PBEsol predicts that lanthanum gold germanide (LaAuGe) (space group P6_3mc, hexagonal) has a lattice parameter a of 4.478 Å, a cell length c of 7.935 Å, a crystal density of 9.845 g/cc and an average distance from each atom to its closest neighbor of 2.780 Å. When it is measured, a = 4.462, c = 8.161 Å (diffraction).
PBE gives HfNiSi (space group F-43m) a bulk modulus of 155 GPa.
r²SCAN predicts that tetragonal PTO (space group P4mm, tetragonal) has a theoretical bandgap of 2.12 eV.
PBEsol gives cubic Laves phase HfZn2 (-0.8% equibiaxial strain in (001)) a crystal density of 10.97 g/cc, an average distance from each atom to its closest neighbor of 2.684 Å, a shortest bond length from Zn to its first coordination sphere of 2.536 Å, a longest Zn–neighbour distance in the first coordination sphere of 2.555 Å and a perpendicular strain ε⊥ along the (001) normal of 0.634 %.